DFT results

| Formula | Space group | System | Method | Remark | Result | experiment |
|---|---|---|---|---|---|---|
| B8NP7 | P3m1, No. 156 | - | LDA | - | hole effective mass m_h* harmonically averaged over directions 0.378 m0 | - |
| CaHgTe3Zn | P3m1, No. 156 | - | MS2 | - | theoretical bandgap energy 0.7 eV | - |
| CdY | Pm-3m, No. 221 | - | PBEsol | without LO-TO splitting | highest Γ-point phonon frequency 129 cm⁻¹ | - |
| L12 yttrium trialuminide | - | - | r²SCAN | doubtful | near-Fermi-level density of states (DOS, window half-width ≈ 0.2 eV) 0.279 states/eV per atom | - |
| carborundum (SiC) | P3m1, No. 156 | -1.5% biaxial strain parallel to (0001) | PBEsol | - | ε_⊥ (normal to the (0001) plane) 0.341 % | - |
| cubic strontium dichloride | - | +3% biaxial strain parallel to (001) | LDA | - | strain energy 12.84 meV per atom; average in-plane stress (tensile positive) 2.489 GPa | - |
| rock-salt barium monoselenide | - | +1.5% biaxial strain parallel to (001) | PET-MAD-S 1.6+D3(BJ) (machine-learned potential) | - | average volume per atom 37 Å³/atom | unstrained BaSe (Fm-3m): volume = 35.94 Å³/atom (diffraction) |
| B1 yttrium monosulphide | - | +1.6% (001) biaxial strain, out-of-plane dimension fixed | r²SCAN | - | intrinsic resistivity at 300 K 35 μΩ·cm | - |
| zinc-blende aluminium phosphide | - | under uniaxial strain of +2% in the [001] direction, other dimensions fixed | GLLB-SC | - | hole effective mass m_h* harmonically averaged over directions 0.391 m0 | - |
| Ga2Y | P6/mmm, No. 191 | -1.5% biaxial strain parallel to (11-20) | optB86b-vdW | doubtful: the average over energy may be far from the value at the Fermi level itself, and can even change the other way | near-Fermi-level density of states (DOS, window half-width ≈ 0.2 eV) 0.420 states/eV per atom | - |
| sudburyite (palladium monoantimonide) | P63/mmc, No. 194 | - | PBEsol | - | c13 91.36 GPa; c33 188.2 GPa; c44 46.86 GPa; Drude ħω_p (rms average over x, y and z) 6.770 eV; intraband plasma energy for polarisation parallel to the basal plane 6.844 eV; c-axis unscreened plasma energy 6.620 eV | - |
| zinc-blende cadmium(II) sulfide | - | - | PBEsol on HSE06 bands + SOC | - | orientation-averaged electron mobility at 300 K 385.5 cm²/(V s); p-type carrier mobility at 300 K (orientational average) 29.29 cm²/(V s) | electron mobility = 20 cm²/(V s) (sphalerite); CdS (hexagonal, P63mc): hole mobility = 50 cm²/(V s) (300 K, highest reported) |
| NbSiC2 | P3m1 | - | r²SCAN | - | average volume per atom 12 Å³/atom | - |
| zinc-blende InP | F-43m | -2% uniaxial strain along [111] | PBEsol | - | polycrystalline longitudinal elastic wave velocity v_l 4.840 km s⁻¹; transverse wave speed c_T in a polycrystalline solid 2.584 km s⁻¹; Debye temperature derived from elastic moduli 293.6 K | unstrained InP (zincblende, F-43m): longitudinal speed of sound = 5.13 km/s (300 K), transverse speed of sound = 3.103 km/s (300 K, one of two shear modes), Debye temperature = 321 K (300 K) |
| BInSb2 | P-4m2, No. 115 | - | LDA | - | c44 40.19 GPa; isotropic Poisson ratio (VRH) 0.306; Vickers hardness predicted by an empirical model 4.564 GPa; polycrystalline longitudinal elastic wave velocity v_l 4.154 km s⁻¹; transverse wave speed c_T in a polycrystalline solid 2.194 km s⁻¹; Debye temperature derived from elastic moduli 251.7 K | - |
| half-Heusler FeSbTa | F-43m, No. 216 | - | PET-OMAD-S (machine-learned potential) | without LO-TO splitting | highest Γ-point phonon frequency 261 cm⁻¹ | - |